Computed values

cubic IrNbPb<sub>2</sub>O<sub>6</sub> (Fm-3m) / HSE06 / atomic volume 12.8 Å³/atom
tetragonal Zn<sub>2</sub>Ag<sub>3</sub>F<sub>7</sub> (I4/mmm), pressure: 8 GPa / PBEsol / harmonic mean of the directional hole effective masses 3.062 m_0
trigonal MoHfSnS<sub>6</sub> (P3m1), pressure: 4 GPa / HSE06 / theoretical E<sub>g</sub> 0.00 eV
tetradymite-type Bi<sub>2</sub>Se<sub>2</sub>Te, ε<sub>biax</sub> = +4.5% in the (11-20) plane / HSE06+D3 / atomic volume 33.2 Å³/atom; vs lab value: unstrained Bi2Se2Te (R-3m): volume = 29.43 Å³/atom (diffraction)
CoAl6Ge2 (P-62c) / PBEsol / formation energy -0.02 eV per atom
C2N2 (Pbca), -1% biaxial strain in the (001) plane / HSEsol / theoretical min. direct gap 6.237 eV
tetragonal Ta<sub>2</sub>AlLaO<sub>8</sub> (I-4) / TPSS / theoretical E<sub>g</sub> 3.28 eV
tetragonal Pt<sub>5</sub>ScAs (P4/mmm) / r2SCAN / elastic stiffness constant C<sub>33</sub> 286.4 GPa / elastic stiffness constant C<sub>44</sub> 75.07 GPa / Poisson's ratio from the Hill-averaged bulk and shear moduli 0.336 / polycrystalline P-wave velocity 4.387 km s⁻¹ / v<sub>t</sub> (polycrystal) 2.181 km s⁻¹ / Debye temperature from elastic constants 287.9 K
alpha-MoB, uniaxial strain ε = +3% along [001] / r2SCAN / average DOS within approximately ±0.2 eV of the Fermi level 0.330 states/eV per atom / E(ε) − E(0) 13.05 meV atom⁻¹ / uniaxial stress (tension positive) 13.08 GPa
Zr2WSi2 (P4/mbm), +0.8% biaxial strain in the (001) plane / LAK / average DOS within approximately ±0.2 eV of the Fermi level 0.292 states/eV per atom
PbRuO3 (P21/m), at 2 GPa / LDA / theoretical min. direct gap 0.595 eV
Zr5B4 (R-3m) / LDA / average DOS within approximately ±0.2 eV of the Fermi level 0.714 states/eV per atom